We ran HSE on vacancy-ordered double perovskite rubidium hexaiodotellurate (P4/mnc, tetragonal) and found that its theoretical band gap is 2.0 eV. In experiments on it, the optical gap is 1.46 eV (300 K, diffuse reflectance).
We ran r²SCAN on orthorhombic HNb₂SnTa (Ama2, orthorhombic) and found that its mean atomic volume is 15 Å³/atom.